Task: estimate the DFT-r2SCAN result for Pd2Pt6Ga (space group Imm2, #44).
Answer: crystallographic density Dx 17.88 g/cm³, ⟨dNN⟩ 2.728 Å, a-axis lattice constant 3.917 Å, length of lattice vector b 8.299 Å, c 8.302 Å and mean Ga-site bond distance (CN = 12) 2.742 Å

Q: What does r²SCAN+D3(BJ) give for C6H11NO5 (space group P1, #1)?
A: The volume is 8 Å³ per atom.
As measured, C6H11NO5 (P1) has a volume of 8.15 Å³/atom (150 K, diffraction).

Q: What does MACE-MPA-0 (machine-learned potential) give for PbMgS2 (space group Pmmn, #59)?
A: The volume is 24 Å³ per atom.

Q: What does DFT-PBEsol give for 4H-Ge (space group P63/mmc) (+1.5% shear strain between [0001] and [11-20])?
A: The lowest optical phonon frequency at Γ (imaginary shown as negative) is 46.81 cm⁻¹.

Q: What does DFT-PBEsol give for CoNi3 (space group I4/mmm, #139) (fixed PtNi3 cell)?
A: The bulk modulus B0 is 127 GPa.

Task: estimate the MEAM (force field) result for B19 VPt (space group Pmma, #51) (ε = +3.6% along [100], all other strain components zero).
Answer: E(ε) − E(0) 24.13 meV per atom and stress along the uniaxial loading direction (positive for tension) 13.63 GPa

Task: estimate the DFT (LDA) result for C16H30Si2 (space group P-1, #2) (under an applied pressure of 0.5 GPa).
Answer: hole effective mass mh* harmonically averaged over directions 3.042 m₀

Task: estimate the MACE-MPA-0 (machine-learned potential) result for SrB2O4 (space group Cccm).
Answer: formation enthalpy -2.8 eV atom⁻¹